Simulation summary

LiAlC in No. 216 was studied in WC, where its V/N equals 9.9 A^3/atom.
HgZn2Te3 in No. 44 was studied in DFT (PBEsol), where its V/N equals 29.9 A^3/atom.
Tl2PbI2Cl2 in Cm was studied in SevenNet-0 (machine-learned potential), where its V/N equals 42.5 A^3/atom.
Measurements on PbO2 (Pbcn) find a volume of 13.49 Å³/atom (diffraction). Within SCAN, α-PbO2 in Pbcn is found to have a V/N of 13.8 A^3/atom.
Within HSE06 hybrid DFT, BaNiZnH6 in No. 187 is found to have a V/N of 10.3 A^3/atom.
Within vdW-DF-C09, RbLiCu2Br4 in No. 23 is found to have a V/N of 27.0 A^3/atom.
CaScPt2Zn in I-4m2 was studied in SevenNet-0 (machine-learned potential), where its V/N equals 20.5 A^3/atom.
Cd2MgS3 in Imm2 was studied in DFT-LDA, where its V/N equals 23.7 A^3/atom.
Sr2AlNbO6 in No. 225 (+1.6% [110] uniaxial strain) was studied in r2SCAN meta-GGA, where its V/N equals 11.9 A^3/atom.
In experiments on unstrained GaN (P63mc), the volume is 11.52 Å³/atom (diffraction). Within GFN1-xTB (tight binding), zinc-blende GaN in No. 216 (+2.25% [111] uniaxial strain) is found to have a V/N of 13.1 A^3/atom.
Within r²SCAN+rVV10, B4 MgSe (biaxial ε_∥ = -0.75%, (11-20) plane) is found to have a V/N of 25.9 A^3/atom.
Within SOGGA, CdZnSeTe in No. 25 (biaxial ε_∥ = +1%, (001) plane) is found to have a V/N of 27.9 A^3/atom.
Within r²SCAN+rVV10, CaMgIn2I6 in Pm is found to have a V/N of 38.9 A^3/atom.
Within HSE12s, HfZr5N2 in No. 5 is found to have a V/N of 18.0 A^3/atom.
Within optPBE-vdW, Cu3Al3SiSe8 in P-4 is found to have a V/N of 23.2 A^3/atom.
As measured, CaGe2O5 (P-1) has a volume of 11.35 Å³/atom (diffraction). Within r²SCAN+D3(BJ)-ATM, CaGe2O5 in No. 2 is found to have a V/N of 11.3 A^3/atom.
Measurements on CuTaN2 (R-3m) find a volume of 12.38 Å³/atom (293 K, diffraction). CuTaN2 in No. 123 was studied in r2SCAN meta-GGA, where its V/N equals 10.0 A^3/atom.
Within HSE06 hybrid DFT, TaSi in No. 62 (+1% [001] uniaxial strain) is found to have a V/N of 15.2 A^3/atom.
Within MACE-MPA-0 (machine-learned potential), Al5InSbAs5 in No. 8 is found to have a V/N of 25.8 A^3/atom.
YGaP2 in P-4m2 was studied in DFT-LDA, where its V/N equals 24.4 A^3/atom.
CaPdAu4 in No. 216 was studied in HSE06 hybrid DFT, where its V/N equals 19.5 A^3/atom.
CaMo2O4 in I41/amd was studied in HSE06 hybrid DFT, where its V/N equals 12.1 A^3/atom.
Within r2SCAN meta-GGA, Zr2RhHg in P4/mmm (remark: doubtful: it relaxed to a cell whose proportions differ from the given one's by over 8%) is found to have a V/N of 19.6 A^3/atom.
Hf3C2 in No. 164 was studied in HSE06 hybrid DFT, where its V/N equals 14.9 A^3/atom.
Li2CaOTe in No. 123 was studied in DFT (PBEsol), where its V/N equals 17.0 A^3/atom.
Within MACE-MPA-0 (machine-learned potential), MnCo5Sb in No. 123 is found to have a V/N of 13.0 A^3/atom.
In experiments on unstrained BaNiO3 (P63mc), the volume is 13.20 Å³/atom (diffraction). BaNiO3 in No. 186 (+3% [11-20] uniaxial strain) was studied in DFT (PBEsol), where its V/N equals 13.2 A^3/atom.
Mg2CdZn2Te5 in R3m was studied in PET-OMat-S (machine-learned potential), where its V/N equals 32.9 A^3/atom.
Y2SbAs in No. 123 was studied in DFT-LDA, where its V/N equals 25.6 A^3/atom.
As measured, unstrained TiPd3 (Pm-3m) has a volume of 13.94 Å³/atom (diffraction). L12 TiPd3 (biaxial ε_∥ = +1%, (001) plane) was studied in WC, where its V/N equals 14.6 A^3/atom.
Within CHGNet 0.3.0 (machine-learned potential), Ir4Cu3 in No. 146 (under an applied pressure of 5 GPa) is found to have a V/N of 13.4 A^3/atom.
Within rMS-RPBEl, Ca2Al3InO8 in No. 6 is found to have a V/N of 11.7 A^3/atom.